Computed values

Crystal  Space group  Case  Theory  Remark  Result  experimental value
CaAl$_{2}$SiSn  P3m1, No. 156  -  HSE  -  calculated band gap 0.0 eV  -
TaHfSi  Ima2, No. 46  -  BEEF-vdW  -  volume 17 Å³/atom  -
VLiTe$_{2}$  P6$_{3}$/mmc, No. 194  -  MS-B86bl  -  volume 22 Å³/atom  -
hafnium silicate  P4/nbm, No. 125  -  GGA-PBEsol  doubtful: two programs disagree under PBEsol  mean lattice thermal conductivity at 300 K 13.97 W/(m K); lattice thermal conductivity across the c axis at 300 K 11.95 W/(m K); lattice thermal conductivity along the c axis at 300 K 17.99 W/(m K); mean lattice thermal conductivity at 300 K with a single isotope of each element 14.09 W/(m K)  HfSiO4 (I41/amd): thermal conductivity 13.3 W/(m K) (polycrystal, 97.6% dense, 303 K, laser flash and hot disk), thermal conductivity 11 W/(m K) (polycrystal, 295 K)
GaBiO$_{3}$  Cm, No. 8  -  r²SCAN  -  volume 13 Å³/atom  -
RbScGeCl6  P312, trigonal  -2.25% (10-10) biaxial strain  HSE  -  density 2.433 g/cm³; mean distance to the nearest neighbour 2.590 Å; shortest distance from Ge to its first shell of neighbours 2.596 Å; longest distance from Ge to its first shell of neighbours 2.764 Å; strain normal to the (10-10) plane 2.590 %  -
SnGe$_{2}$Te$_{6}$  C2/c, No. 15  -  GGA-PBEsol  -  lowest optical phonon at the zone centre (negative if imaginary) 22.10 cm⁻¹  -
BaLiBO$_{3}$  C2/m, No. 12  -  DD-r²SCANH+SOC  -  calculated smallest direct gap 7.587 eV  -
Sr2LuAgF8  I4/mmm  -  PET-MAD-S 1.6+D3(BJ) (machine-learned potential)  -  shear modulus (Hill average) 37.39 GPa; Young's modulus (Hill average) 97.59 GPa; elastic constant C11 128.8 GPa; elastic constant C12 62.04 GPa; elastic constant C13 52.89 GPa; elastic constant C33 158.4 GPa  -
In$_{2}$YNaCl$_{6}$  R3, No. 146  -  HSE  -  lowest optical phonon at the zone centre (negative if imaginary) 31.76 cm⁻¹  -
Cu$_{3}$RbSSe  P3m1, No. 156  -  HSE  without LO-TO splitting  highest zone-center phonon frequency 398 cm-1  -
VMoC  P2$_{1}$/m, No. 11  -  LDA  -  density of states within about 0.2 eV of the Fermi level 0.486 states/eV per atom  -
InKLi$_{2}$Cl$_{6}$  R-3, No. 148  -  r²SCAN  -  lowest optical phonon at the zone centre (negative if imaginary) 70.70 cm⁻¹; mean electronic relative permittivity 2.527; long-wavelength refractive index (mean over directions) 1.590; birefringence (extraordinary less ordinary index) -0.104  -
NbTa$_{2}$AsSb$_{2}$  Amm2, No. 38  -  LDA (VWN)  -  density of states within about 0.2 eV of the Fermi level 0.207 states/eV per atom  -
Ca3SiO  Imma  -1.2% uniaxial strain along [010]  ωB97X  -  calculated smallest direct gap 3.967 eV  unstrained Ca3SiO (Imma): band gap 0.87 eV (powder, diffuse reflectance)
Na$_{2}$MgSiSe$_{4}$  I-42m, No. 121  same cell size and shape as MgAg$_{2}$SiSe$_{4}$  r²SCAN  -  calculated band gap 2.4 eV  -
Ir$_{3}$P$_{3}$I$_{5}$Cl  P31m, No. 157  -  r²SCAN+D3(BJ)  -  highest zone-centre vibration of the computed cell 486.6 cm⁻¹  -
In$_{5}$Ge  P2/m, No. 10  -  r²SCAN  -  calculated band gap 0.0 eV  -
Fe$_{2}$CaSi$_{2}$  I4/mmm, No. 139  -2% uniaxial deformation along [100]  r²SCAN  -  volume 16 Å³/atom  -
tellurium disulfide  R-3m, No. 166  under biaxial strain of -3% in the (0001) plane  HSE06+D3  -  calculated band gap 1.0 eV  -
TaRb$_{3}$Te$_{2}$Po$_{2}$  Fmm2, No. 42  -  r²SCAN  -  static dielectric constant 8  -
Mg3RhCu2  P-3m1  -  HSE  -  density of states within about 0.2 eV of the Fermi level 0.332 states/eV per atom  -
Ag$_{2}$PdY$_{3}$  P-3m1, No. 164  -  r²SCAN  doubtful  Drude plasma energy (in the basal plane) 4.898 eV  -
Y2Ni2Ga  Immm  -  HSE  -  density of states within about 0.2 eV of the Fermi level 0.437 states/eV per atom  -
AgMgCl$_{3}$  R-3, No. 148  under biaxial strain of +3% in the (0001) plane  r²SCAN  doubtful: two programs disagree under PBEsol  strain normal to the (0001) plane -3.813 %  -
Ga$_{2}$CuAgO$_{4}$  P-6m2, No. 187  under biaxial strain of -3.6% in the (0001) plane  HSE  -  strain normal to the (0001) plane 1.330 %  -
Zn3S2Te  P3m1  -1% biaxial strain in the (0001) plane  Stillinger-Weber (force field)  -  volume 23 Å³/atom  -
SnGe$_{2}$SiO$_{8}$  Cmmm, No. 65  -  HISS+SOC  -  calculated smallest direct gap 5.133 eV  -
Cu$_{4}$CoTa  F-43m, No. 216  same cell size and shape as TaIrCu$_{4}$  HSE  doubtful: the cells may be in different spin or electronic states, so their differences needn't come from the stated change  net magnetic moment 0.2 μB/atom  -
Tl4SbBi3  P-43m  -  PET-OMAD-S (machine-learned potential)  -  bulk modulus 32 GPa  -
CdGdPtGe2  I-4m2  -  SevenNet-l3i5 (machine-learned potential)  without LO-TO splitting  highest zone-center phonon frequency 254 cm-1  -
InLiNa$_{2}$Br$_{6}$  R3, No. 146  -  GGA-PBEsol  -  bulk modulus 12 GPa  -